Cd6SSe2Te3 in C222, neutral Cd vacancy (next to 2 Se and 2 Te), 24-atom cell, from the pure elements / r2SCAN+SOC (remark: doubtful: it includes the strain energy of another functional's geometry) / formation energy: 2.92 eV
Sc6TaO12 in R-3 / r2SCAN+rVV10 / volume: 11.3 Å³/atom
CaIrIn2 in Cmcm / PBEsol / formation energy: -0.46 eV/atom
Ti3Nb2 in I4/mmm / PBEsol / bulk modulus: 137 GPa [measured: Ti3Nb2 (alloy, Im-3m): bulk modulus 127 GPa (ultrasonic pulse-echo)]
Zr3Pd3NiAs4 in Pm / PBEsol+DMFT / largest lasting moment of a d shell in the paramagnet: 0.014 μB / largest instantaneous moment of a d shell: 0.990 μB
Cd3Zn2S3Te2 in I-4m2 / PBEsol / volume: 25.8 Å³/atom
Ti3Te5 in P-1 / HSE06 / density of states within about 0.4 eV of the Fermi level: 0.475 states/eV per atom
GdDyV2O8 in I-4m2 / SevenNet-l3i5 (machine-learned potential) / transverse speed of sound in a polycrystal: 2.801 km/s / elastic Debye temperature: 388.8 K
Zr3NbTa2Au4 in Amm2 / HSE12 / volume: 18.9 Å³/atom
Y5SnTe4 in I4/m, neutral Y monovacancy (V(Y)) (next to 2 Sn and 4 Te), 30-atom cell / r2SCAN+SOC / density of states within about 0.4 eV of the Fermi level: 0.385 states/eV per atom
La2Zn3Ag5 in C2 / SOGGA / volume: 20.4 Å³/atom
MoCr, (010) film, about 11 Å thick ({110} on the underlying cubic axes), with V for the outermost Cr / LDA / density of states within about 0.2 eV of the Fermi level: 0.894 states/eV per atom
BaEuFe2O5 in P4/mmm, neutral Fe monovacancy (V(Fe)), 36-atom cell / HISS (remark: not the ground state) / net spin moment of the cell: 54 μB / largest spin moment on one atom: 5.964 μB
Sr2ZrMnO6 in Fm-3m / mBJ (remark: not the ground state) / largest spin moment on one atom: 2.548 μB
ScPd7As2 in I4/mmm, (100) surface, 8.0 Å film / HSE06 / density of states within about 0.2 eV of the Fermi level: 0.311 states/eV per atom
RhCo8S8 in I4/mmm, Zn substituting for Co, 1 in 16 / MACE-MPA-0 (machine-learned potential) / substitution energy: 0.80 eV
MgInAl in P4/nmm, (100) surface, 6.2 Å film / r2SCAN / mean distance to the nearest neighbour: 2.932 Å / distance between the film's outermost nuclei: 5.114 Å / shortest distance between two atoms: 2.818 Å
NaCl-type NpSb / r2SCAN / volume: 31.2 Å³/atom [measured: volume 30.58 Å³/atom (diffraction)]
Ta2WMoSe8 in P-6m2, neutral Se vacancy (site 2 of 4), 36-atom cell / rVV10 / density of states within about 0.4 eV of the Fermi level: 0.433 states/eV per atom
(001)-oriented Rb2K2OBr2 surface in I4/mmm, 8.6 Å film / HSE06 / mean distance to the nearest neighbour: 2.888 Å / distance between the film's outermost nuclei: 5.278 Å / shortest distance between two atoms: 2.608 Å
NbSnS3Se in P3m1, P substituting for S (site 6 of 6), 1 in 18 / HSE06+D3(BJ) / substitution energy: 1.39 eV
Ba2Cu3Se2O2 in I4/mmm, (100) surface, 4.0 Å film / HSE06 (remark: doubtful) / density of states within about 0.2 eV of the Fermi level: 0.328 states/eV per atom
Co6BGe2 in P-62m, Si-for-Ge substitution (Si(Ge)), 1 in 6 / PBEsol+DMFT / largest lasting moment of a d shell in the paramagnet: 0.496 μB / largest instantaneous moment of a d shell: 1.482 μB
CrPt2Al in P4/mmm, neutral Pt vacancy, 32-atom cell / PBEsol / density of states within about 0.4 eV of the Fermi level: 0.657 states/eV per atom / spin polarisation near the Fermi level: 35.20 % / net spin moment of the cell: 28.73 μB / largest spin moment on one atom: 3.183 μB